Simulation summary

r2SCAN meta-GGA gives the Fe-Rh-Ga compound Fe<sub>7</sub>Rh<sub>2</sub>Ga (space group P4/mmm) a largest atomic moment of 3.15 μB, a magnetisation of 1.90 T, a size of the spin polarisation at Fermi level of 51 % and a lead of parallel spins over the best other order of 15 meV per magnetic atom.
r2SCAN meta-GGA predicts that the La-Pd-Zn compound La<sub>2</sub>Pd<sub>4</sub>Zn<sub>3</sub> (space group Cmce) has a formation energy of -0.73 eV per atom.
r2SCAN meta-GGA gives the (001) surface plane of Ge<sub>2</sub>TeS<sub>3</sub> (space group I-4) a surface energy of 0.38 J/m².
r2SCAN+U+rVV10 predicts that SrNi4O8 (space group R-3m) has a formation energy of -1.23 eV per atom.
r2SCAN meta-GGA predicts that the (21-37) surface plane of Ti-Mo-Ru compound Ti<sub>3</sub>Mo<sub>2</sub>Ru<sub>2</sub> (space group R-3m) has a surface energy of 2.94 J/m².
r2SCAN meta-GGA predicts that the (0001) surface plane of Ni-Sn compound Ni<sub>2</sub>Sn (space group P6<sub>3</sub>/mmc) (nonmagnetic calculation) (remark: perhaps lowered by a distortion) has a surface energy of 1.14 J/m².
r2SCAN+U+rVV10 predicts that sodium cobalt oxide (Na<sub>2</sub>Co<sub>5</sub>O<sub>10</sub>) (space group P2<sub>1</sub>/m) has a formation energy of -1.23 eV per atom.
HSE06+D3 predicts that TlPbHgIn<sub>5</sub>(OH)<sub>16</sub>F<sub>8</sub> (space group P-1) has a volume of 10.6 Å³ per atom.
r2SCAN meta-GGA predicts that the (110) surface of MgCdZn2S4 (space group I-42m) has a surface energy of 0.55 J/m².
HSE06 hybrid DFT predicts that tungsten molybdenum selenide (W<sub>2</sub>MoSe<sub>6</sub>) (space group P6<sub>3</sub>/mcm) has a theoretical least direct gap of 1.58 eV and a theoretical band gap with spin-orbit coupling of 1.52 eV.
HSE06 hybrid DFT gives La<sub>6</sub>Sc<sub>4</sub>GaAl<sub>4</sub>BO<sub>24</sub> (space group I-4c2) a net magnetic moment of 0.00 μB per atom.
a learned potential, on a structure that the potential relaxed and DFT didn't gives the Ti-Pd-Al compound Ti<sub>6</sub>Pd<sub>7</sub>Al<sub>16</sub> (space group I4mm) a volume by a learned potential, on a structure that it relaxed and DFT didn't of 15.54 Å³ per atom, a formation energy by a learned potential, on a structure that it relaxed and DFT didn't of -0.642 eV per atom and an energy above rivals by a learned potential, on a structure that it relaxed and DFT didn't of 39 meV per atom.
r2SCAN+U gives a neutral O vacancy in Sr6MgFe2WO14 (space group P4) a change of the net moment by a vacancy of 2 μB.
HSE06 with spin-orbit coupling predicts that orthorhombic PdS2 (space group Pbca) has a theoretical band gap of 0.86 eV. Measurements on it find a band gap of 0.7 eV.
r2SCAN meta-GGA gives the (110) surface of IrAl2 (space group I4/mmm) a work function of 4.56 eV.
r2SCAN meta-GGA predicts that H<sub>i</sub> in vaterite-type GdBO<sub>3</sub> (space group C2/c) has a binding energy of one added H atom of -2.32 eV, a volume that one added H atom takes up of 1.1 Å³ and a change of the cell's net moment with one H atom added of 1 μB.